DFT results

Compound, Space group, Case, Theory, Remark, Result, experimental value
HfCrN, P4/nmm, "Fe substituting for Cr, 1 in 8", r2SCAN meta-GGA, "doubtful: the cells may be in different spin or electronic states, so their differences needn't come from the stated change", density of states within about 0.4 eV of the Fermi level 0.342 states/eV per atom; net spin moment of the cell 3.109 μB, -
CdZn2HgSTe3, Amm2, -, r2SCAN meta-GGA, -, electron effective mass 0.10 electron masses, -
ZrNbO₄, I4₁md, -, MS1, doubtful: it includes the strain energy of another functional's geometry, formation energy -3.03 eV per atom, -
Ca2AgIn, Fm-3m, -, HSE06 hybrid DFT, -, density of states within about 0.4 eV of the Fermi level 0.511 states/eV per atom, -
C49 titanium disilicide, -, "Ga substitutional on Si (GaSi) (12-fold site), substituted fraction x = 1/36", r2SCAN+SOC, -, density of states within about 0.4 eV of the Fermi level 0.257 states/eV per atom, -
PtNiZn3, C2/c, "(001) surface, 8.6 Å film", r2SCAN+rVV10, -, work function 4.89 eV, -
Hf4GaAsN2, P-6m2, "neutral Ga-on-Hf antisite (site 1 of 2), 32-atom cell, from the pure elements", PET-MAD-S 1.6 (machine-learned potential), -, formation energy 4.07 eV, -
NbPt₁₂Al₃, P4/mmm, "Si substitutional on Al (SiAl) (site 2 of 2), substituted fraction x = 1/6", DFT (PBEsol), -, substitution energy 1.27 eV, -
manganese mononitride (MnN), I4/mmm, -, DFT (PBEsol), -, lattice constant a 2.903 Å; lattice constant c 4.039 Å, "a = 2.994, c = 4.175 Å (synchrotron powder X-ray diffraction)"
In₅AlAs₄Sb₂, P3m1, "neutral In vacancy defect (VIn) (site 2 of 5), supercell size: 36 atoms, reference: pure elements", r2SCAN+D4, doubtful: it includes the strain energy of another functional's geometry, formation energy 3.76 eV, -
(112̄0) NaLi₄NBr₂ surface, R3̄m, 5.7 Å thin film, DFT-LDA, -, calculated band gap 1.46 eV, -
hafnium tritelluride (HfTe₃), P2₁/m, "I substitutional on Te (ITe) (site 1 of 3), substituted fraction x = 1/24", rVV10, -, substitution energy -0.49 eV, -
(1 1 0) MgPtIn surface, F4̄3m, 6.7 Å thin film, r2SCAN+SOC, -, calculated band gap 0.00 eV, -
(1 0 0) UAsS surface, I4/mmm, 5.7 Å thin film, DFT (PBEsol), -, mean distance to the nearest neighbour 2.683 Å; distance between the film's outermost nuclei 5.021 Å; shortest distance between two atoms 2.577 Å, -
(0 0 1) La₂In surface, Pnma, 14.6 Å thin film, HSE06 hybrid DFT, -, work function 3.23 eV, -
D022 titanium trialuminide, -, "Mo substitutional on Ti (MoTi), substituted fraction x = 1/9", SOGGA, -, density of states within about 0.4 eV of the Fermi level 0.401 states/eV per atom, -